Computed values

Q: What does r²SCAN+D3(BJ) give for triclinic C2H6N10S2 (P-1)?
A: The lattice constant a is 5.434 Å, the cell length b is 5.789 Å, the length of lattice vector c is 7.052 Å, the theoretical density is 1.863 g/cm³, the average nearest-neighbor distance ⟨dNN⟩ is 1.253 Å and the shortest N–neighbor distance in the first coordination shell is 1.047 Å.

Measurements on unstrained BaRuO3 (9R, R-3m) find a = 5.75, c = 21.6 Å (ceramic).
Task: estimate the DFT-r2SCAN result for 9R-barium ruthenate (+1.5% uniaxial deformation along [1-100]).
Answer: lattice constant a 5.811 Å, length of lattice vector c 21.52 Å, theoretical density 6.872 g/cm³, average nearest-neighbor distance ⟨dNN⟩ 2.167 Å, shortest O–neighbor distance in the first coordination shell 1.972 Å and longest O–neighbour distance in the first coordination sphere 2.011 Å

Task: estimate the DFT-PBEsol result for orthorhombic CoPdNi3 intermetallic (Imm2) (-1.2% uniaxial deformation along [001]).
Answer: lattice constant a 2.541 Å, cell length b 3.537 Å, length of lattice vector c 12.54 Å, theoretical density 10.06 g/cm³, average nearest-neighbor distance ⟨dNN⟩ 2.406 Å and shortest Co–neighbor distance in the first coordination shell 2.367 Å

Q: What does DFT-r2SCAN give for In4Al3N2As5 (R3m)?
A: The lattice constant a is 3.951 Å, the length of lattice vector c is 68.53 Å, the theoretical density is 5.069 g/cm³ and the average nearest-neighbor distance ⟨dNN⟩ is 2.347 Å.

Task: estimate the DFT-PBEsol result for trigonal iron nickel germanide Fe2Ni3Ge (P-3m1) (under 3 GPa).
Answer: lattice constant a 3.951 Å, length of lattice vector c 9.802 Å, theoretical density 9.034 g/cm³, average nearest-neighbor distance ⟨dNN⟩ 2.344 Å, shortest Fe–neighbor distance in the first coordination shell 2.309 Å and longest Fe–neighbour distance in the first coordination sphere 2.681 Å

Task: estimate the DFT-r2SCAN result for orthorhombic AlWTiHf2N5 (Imm2) (-1% uniaxial deformation along [010]).
Answer: lattice constant a 3.035 Å, cell length b 4.318 Å, length of lattice vector c 15.57 Å, theoretical density 11.16 g/cm³, average nearest-neighbor distance ⟨dNN⟩ 2.117 Å and shortest Hf–neighbor distance in the first coordination shell 2.153 Å

Task: estimate the HSE06+D3 result for CSe2 (P42/mnm) (at 2 GPa, started as P42/mnm).
Answer: lattice constant a 5.205 Å, length of lattice vector c 5.857 Å, theoretical density 3.557 g/cm³, average nearest-neighbor distance ⟨dNN⟩ 1.681 Å and min. NN distance for C 1.681 Å

Q: What does DFT-r2SCAN give for tetragonal Ti2TaSn intermetallic (P42/mmc) (biaxially strained by -2% in the (001) plane)?
A: The lattice constant a is 5.127 Å, the length of lattice vector c is 5.365 Å, the theoretical density is 9.311 g/cm³, the average nearest-neighbor distance ⟨dNN⟩ is 2.644 Å, the shortest Ta–neighbor distance in the first coordination shell is 2.682 Å and the longest Ta–neighbour distance in the first coordination sphere is 3.153 Å.

Q: What does DFT-PBEsol give for rhombohedral CoPd3Pt3 intermetallic (R3m) (spin-polarized, FM)?
A: The lattice constant a is 2.723 Å, the length of lattice vector c is 46.65 Å, the theoretical density is 16.02 g/cm³ and the average nearest-neighbor distance ⟨dNN⟩ is 2.664 Å.

Task: estimate the DFT-HSE06 result for rhombohedral Lu4Sn3GeO14 (R-3m).
Answer: lattice constant a 7.205 Å, length of lattice vector c 17.70 Å, theoretical density 8.468 g/cm³ and average nearest-neighbor distance ⟨dNN⟩ 2.041 Å

Task: estimate the DFT-r2SCAN result for rhombohedral ruthenium cobalt silicide Ru2Co3Si10 (R-3m) (under 7.5 GPa).
Answer: lattice constant a 3.715 Å, length of lattice vector c 48.77 Å, theoretical density 5.639 g/cm³, average nearest-neighbor distance ⟨dNN⟩ 2.298 Å, shortest Co–neighbor distance in the first coordination shell 2.220 Å and longest Co–neighbour distance in the first coordination sphere 2.291 Å

Task: estimate the DFT-r2SCAN result for hexagonal calcium iridium sulfide Ca5Ir3S12 (P-62m) (+1.6% uniaxial deformation along [1-100]).
Answer: lattice constant a 11.36 Å, length of lattice vector c 3.699 Å, theoretical density 4.725 g/cm³, average nearest-neighbor distance ⟨dNN⟩ 2.490 Å, shortest Ca–neighbor distance in the first coordination shell 2.751 Å and longest Ca–neighbour distance in the first coordination sphere 2.966 Å

Q: What does DFT-PBEsol give for tetragonal AgBSe2 (I-42d)?
A: The lattice constant a is 5.679 Å, the length of lattice vector c is 9.240 Å, the theoretical density is 6.165 g/cm³ and the average nearest-neighbor distance ⟨dNN⟩ is 2.211 Å.

Q: What does rVV10 give for monoclinic C6H9N3S2 (P21) (under 1.5 GPa)?
A: The lattice constant a is 5.860 Å, the cell length b is 6.787 Å, the length of lattice vector c is 10.11 Å, the theoretical density is 1.546 g/cm³, the average nearest-neighbor distance ⟨dNN⟩ is 1.184 Å and the shortest C–neighbor distance in the first coordination shell is 1.084 Å.

Task: estimate the DFT-r2SCAN result for tetragonal HfPd intermetallic (P4/nmm) (biaxially strained by +3% in the (110) plane).
Answer: lattice constant a 3.419 Å, length of lattice vector c 6.467 Å, theoretical density 12.53 g/cm³, average nearest-neighbor distance ⟨dNN⟩ 2.720 Å, shortest Hf–neighbor distance in the first coordination shell 2.720 Å and longest Hf–neighbour distance in the first coordination sphere 3.419 Å

As measured, C6H2Br2N2O (P212121) has a = 4.098, b = 6.553, c = 26.857 Å (200 K, diffraction, on the paper's own axes).
Task: estimate the r²SCAN+D3(BJ) result for orthorhombic C6H2Br2N2O (P212121).
Answer: lattice constant a 4.075 Å, cell length b 6.593 Å, length of lattice vector c 27.15 Å, theoretical density 2.531 g/cm³ and average nearest-neighbor distance ⟨dNN⟩ 1.342 Å